{"formula": "strontium hydride (SrH2)", "sg": "Fm-3m", "case": "(111) surface, 13.5 Å film", "xc": "DFT-PBEsol", "calculated minimum direct band gap [eV]": 2.639}
{"formula": "Al3PAsSb", "sg": "Cm", "case": "(010) surface, 4.1 Å film", "xc": "DFT (LDA)", "calculated minimum direct band gap [eV]": 1.838}
{"formula": "wurtzite zinc telluride", "case": "(11-20) surface, 4.4 Å film", "xc": "HSE06@PBE", "calculated minimum direct band gap [eV]": 3.460, "measured": "ZnTe (P63mc): optical gap 3.13 eV (nanostructure, 1.5 nm, (11-20) face, UV-Vis absorption)"}
{"formula": "Hg2ZnTe3", "sg": "Imm2", "case": "(010) surface, 13.8 Å film", "xc": "DFT-HSE06", "calculated minimum direct band gap [eV]": 1.283}
{"formula": "PbSnTe2", "sg": "P4/mmm", "case": "(110) surface, 6.4 Å film", "xc": "DFT-HSE06", "calculated minimum direct band gap [eV]": 1.237}
{"formula": "Cs3K2Cl5", "sg": "P4/mmm", "case": "(110) surface, 5.7 Å film", "xc": "DFT-PBE", "calculated minimum direct band gap [eV]": 4.228}
{"formula": "KI", "sg": "Fm-3m", "case": "(001) surface, 18.0 Å film", "xc": "HSE06@PBE", "calculated minimum direct band gap [eV]": 4.787, "measured": "bulk KI (rocksalt, Fm-3m): band gap 6.2 eV"}
{"formula": "matlockite-type BaFCl", "sg": "P4/nmm", "case": "(100) surface, 10.9 Å film", "xc": "PBE0@PBE", "calculated minimum direct band gap [eV]": 6.781}